DFT results

PtSn$_{2}$S$_{5}$Se (space group P3m1) by HSE06+D3(BJ) -> volume 20.7 Å3/atom
Ca$_{4}$SeTe$_{3}$ (space group Cmmm), +3% uniaxial strain along [010] by DFT (LDA) -> calculated minimum direct band gap 1.441 eV
CdZn$_{3}$Se$_{3}$Te (space group P3m1) by DFT-PBEsol -> elastic Debye temperature θ$_{D}$ 228.7 K
CaYPt$_{2}$ (space group P4/mmm) by BLYP (remark: doubtful: it includes the strain energy of another functional's geometry) -> E$_{form}$ -1.31 eV/atom
AgTaSe3 (space group Cmcm) by DFT-PBEsol -> elastic Debye temperature θ$_{D}$ 243.3 K
RbIF (space group I4/mmm) by DFT-PBEsol -> wavenumber of the lowest-lying optical phonon at the Brillouin zone centre (negative if imaginary) 38.72 cm⁻¹
LaHfSbO6 (space group P312) by DFT-HSE06 -> calculated band gap 5.20 eV
PtAl$_{4}$Ge (space group P4/mmm) by DFT-PBEsol -> volume 17.7 Å3/atom
Cd$_{4}$SeTe$_{3}$ (space group Pm), -1.5% biaxial strain in the (001) plane by bond-order (force field) -> volume 31.8 Å3/atom
Au2InSi3 (space group P-4m2) by DFT-PBEsol -> wavenumber of the lowest-lying optical phonon at the Brillouin zone centre (negative if imaginary) 13.45 cm⁻¹
Ga$_{3}$AlN$_{2}$P$_{2}$ (space group P3m1) by DFT-HSE06 -> E$_{form}$ -0.38 eV/atom
ilmenite CdSnO3 (space group R-3) by vdW-DF-cx -> calculated minimum direct band gap 1.281 eV [lab value: band gap 3.07 eV (ilmenite)]
Y3ScAg6 (space group Amm2) by PET-MAD-S 1.6 (machine-learned potential) -> isotropic aggregate V$_{S}$ 1.967 km s⁻¹, elastic Debye temperature θ$_{D}$ 235.4 K
Si4C3Ge (space group P-43m), at 4 GPa by DFT-PBEsol -> volume 12.3 Å3/atom
In$_{4}$Ga$_{3}$P$_{3}$As$_{4}$ (space group R3m), +3% uniaxial strain along [0001] by PBE0 -> calculated band gap 1.08 eV
TaMoN$_{2}$ (space group Pmm2) by DFT-HSE06 -> near-Fermi-level density of states (DOS, window half-width ≈ 0.2 eV) 0.302 states/eV per atom, average v$_{F}$ 5.480 10⁵ m/s, isotropic shear modulus μ (Hill approximation) 209.2 GPa, Young's modulus E in the Hill approximation 529.9 GPa, ν$_{H}$ 0.266, longitudinal acoustic velocity (polycrystalline average) 7.301 km s⁻¹
LiCd$_{2}$AlSe$_{4}$ (space group I$\bar{4}$2m) by DFT-PBEsol -> wavenumber of the lowest-lying optical phonon at the Brillouin zone centre (negative if imaginary) 52.45 cm⁻¹, ⟨ε$_{∞}$⟩ 6.173, n$_{∞}$ (orientational average) 2.485
Cu3Au-type Ni$_{3}$Sn, +1.5% biaxial strain in the (001) plane by revTPSS -> volume 12.5 Å3/atom [lab value: unstrained Ni3Sn (Pm-3m): volume 13.03 Å³/atom (diffraction)]
Sn$_{2}$Sb$_{2}$Te$_{4}$Se (space group Cm) by DFT-PBEsol (remark: doubtful: differences from other cells or methods may come from unequal k-meshes, smearings or other settings) -> highest phonon frequency at q = 0 for the cell used in the calculation 137.2 cm⁻¹
Mg2Pd3Sn (space group P-3m1) by PBEsol+SOC -> near-Fermi-level density of states (DOS, window half-width ≈ 0.2 eV) 0.350 states/eV per atom
ZrV$_{2}$N$_{3}$ (space group P4/mmm) by DFT-r2SCAN -> volume 10.3 Å3/atom
ZnHgS$_{2}$ (space group P3m1) by DFT-PBEsol (remark: without LO-TO splitting) -> highest optical phonon frequency at Γ 334 cm⁻¹
SrGa$_{2}$ (space group I4$_{1}$/amd) by SevenNet-0 (machine-learned potential) -> volume 26.2 Å3/atom
CdInPSe (space group R3m) by DFT-r2SCAN -> volume 27.2 Å3/atom
CaCoMnGe$_{2}$ (space group I$\bar{4}$m2), +1.5% biaxial strain in the (001) plane by DFT-PBEsol -> length of lattice vector a 3.985 angstrom, c lattice constant 10.35 angstrom, theoretical density 6.045 g/cm^3, average nearest-neighbor distance 2.515 angstrom, minimum distance from Co to its nearest neighbors 2.366 angstrom, maximum distance from Co to its first-shell neighbors 2.366 angstrom
triclinic Cd$_2$SSe$_4$TeZn$_4$ (space group P1) by DFT-PBEsol -> electron effective mass m* 0.08 m_e
Ba$_{4}$P$_{2}$IBr (space group P2/m) by DFT-r2SCAN (remark: without LO-TO splitting) -> highest optical phonon frequency at Γ 230 cm⁻¹
Li$_{2}$Mg$_{2}$SbBi (space group P4mm) by DFT-HSE06 -> length of lattice vector a 4.526 angstrom, c lattice constant 7.218 angstrom, theoretical density 4.416 g/cm^3, average nearest-neighbor distance 2.846 angstrom
RhNiMg$_{2}$ (space group P4/mmm) by DFT-HSE06 -> near-Fermi-level density of states (DOS, window half-width ≈ 0.2 eV) 0.276 states/eV per atom, average v$_{F}$ 7.020 10⁵ m/s, isotropic shear modulus μ (Hill approximation) 62.86 GPa, Young's modulus E in the Hill approximation 158.9 GPa, C$_{11}$ 199.7 GPa, C$_{12}$ 50.40 GPa
Ag$_{2}$HgSnS$_{4}$ (space group I$\bar{4}$2m), +0.5% uniaxial strain along [001] by MACE-MPA-0 (machine-learned potential) (remark: without LO-TO splitting) -> highest optical phonon frequency at Γ 299 cm⁻¹
trigonal ordered SnS$_{0.5}$Se$_{0.5}$Te (space group P3m1, #156), -2% biaxial strain in the (0001) plane by r2SCAN+D3(BJ) -> near-Fermi-level density of states (DOS, window half-width ≈ 0.2 eV) 0.244 states/eV per atom, strain energy 7.714 meV per atom, mean biaxial stress (tension positive) -2.113 GPa
HfZrTiTe$_{6}$ (space group R3) by HSE06+D3(BJ) -> near-Fermi-level density of states (DOS, window half-width ≈ 0.4 eV) 0.264 states/eV per atom